* ordered Cs₀.₅Rb₂.₅AuGe₄ (Pmm2, No. 25): GGA-PBEsol V/N 32.6 Å³ per atom
* Al₆Cu₂PdMn₃ (P2/m, No. 10), pressurized to 4.5 GPa: GGA-PBE V/N 13.0 Å³ per atom
* HfSiCSn (P3m1, No. 156): rVV10 V/N 18.4 Å³ per atom
* Al₂LuLaO₆ (I4̄2m, No. 121), uniaxial strain ε = +2.4% along [001]: GGA-PBE V/N 10.7 Å³ per atom
* ordered HgS₀.₅Se₀.₅ (Cm, No. 8): GGA-PBEsol V/N 27.2 Å³ per atom
* α-cristobalite SiO2 (P41212), -1% uniaxial strain along [110]: PET-OMat-S (machine-learned potential) V/N 15.1 Å³ per atom [lab value: unstrained SiO2 (P41212): volume = 14.11 Å³/atom (10 K, diffraction)]
* Co₂Zr (Fd3̄m, No. 227): r²SCAN V/N 13.3 Å³ per atom [lab value: volume = 13.89 Å³/atom (diffraction)]
* CdPb (P-6m2): PBE+D3(BJ)+SOC V/N 26.7 Å³ per atom
* SnHf₃O₈ (P2/m, No. 10), pressurized to 3 GPa: LAK V/N 12.4 Å³ per atom
* ordered CsSnCl₁.₅Br₁.₅ (Cm, No. 8): MACE-MPA-0 (machine-learned potential) V/N 39.1 Å³ per atom
* Ti2TaNbCo8 (R3m), at 7.5 GPa: PET-OMat-S (machine-learned potential) V/N 12.0 Å³ per atom
* GaKSe₂ (I4̄2d, No. 122): GGA-PBE V/N 30.5 Å³ per atom
* Ta₂NbTi₂C₅ (R3m, No. 160), uniaxial strain ε = -0.75% along [0001]: GGA-PBEsol V/N 10.5 Å³ per atom
* Cu (Fm-3m): r²SCAN V/N 11.4 Å³ per atom [lab value: volume = 11.81 Å³/atom (diffraction)]
* In5PAs2Sb2 (R3m), +1% biaxial strain in the (0001) plane: GGA-PBE V/N 32.1 Å³ per atom
* ordered Sn₀.₂₅Si₁.₂₅Ge₀.₅C (P3m1, No. 156), biaxially strained by +0.5% in the (101̄0) plane: PET-OMAD-S (machine-learned potential) V/N 14.3 Å³ per atom
* ordered InAg₂Cl₂.₅Br₀.₅ (P3m1, No. 156), biaxially strained by -1% in the (101̄0) plane: GGA-PBE V/N 32.2 Å³ per atom
* ordered Hf₀.₂₅Zr₀.₅Ti₀.₂₅O₂ (Amm2, No. 38): SevenNet-l3i5 (machine-learned potential) V/N 11.3 Å³ per atom
* α-TiO (C2/m): WC V/N 10.5 Å³ per atom [lab value: volume = 10.80 Å³/atom (diffraction)]
* Sn₂VS₆ (P3̄m1, No. 164), uniaxial strain ε = -1.5% along [0001]: rev-vdW-DF2 V/N 20.9 Å³ per atom
* ordered Hf₀.₄Ti₀.₆N (I4/mmm, No. 139): rSCAN V/N 10.4 Å³ per atom
* In2AlGaAs4 (P3m1), at 1.5 GPa: GGA-PBEsol V/N 24.9 Å³ per atom
* ordered Sn₀.₅Ge₁.₅SiN₄ (Pm, No. 6): PET-MAD-S 1.6 (machine-learned potential) V/N 12.3 Å³ per atom
* ScGaN2 (R-3m): PET-OMat-S (machine-learned potential) V/N 10.7 Å³ per atom
* CaCu5-type Ni₅La (P6/mmm, No. 191): PET-OMat-S (machine-learned potential) V/N 14.2 Å³ per atom [lab value: volume = 14.42 Å³/atom (diffraction)]
* zinc-blende SnC (F-43m): DFT-LDA V/N 15.8 Å³ per atom
* In3AlAs4 (R3m), -0.75% biaxial strain in the (0001) plane: GGA-PBE V/N 27.7 Å³ per atom
* NiCo₂Fe (P4/mmm, No. 123): optB88-vdW V/N 11.0 Å³ per atom
* Bi₅Sb₃ (R3m, No. 160): r²SCAN V/N 35.0 Å³ per atom
* wurtzite CdS (P6₃mc, No. 186), biaxially strained by +1.2% in the (112̄0) plane: Stillinger-Weber (force field) V/N 25.3 Å³ per atom [lab value: unstrained CdS (P63mc): volume = 25.12 Å³/atom (diffraction)]
* Ge3Si3N8 (Cc), +3% biaxial strain in the (010) plane: PET-OMAD-S+D3(BJ) (machine-learned potential) V/N 11.7 Å³ per atom
* ordered In₀.₅Ga₀.₅S₀.₅Te₀.₅ (Pm, No. 6), biaxially strained by +0.8% in the (001) plane: AM05 V/N 30.0 Å³ per atom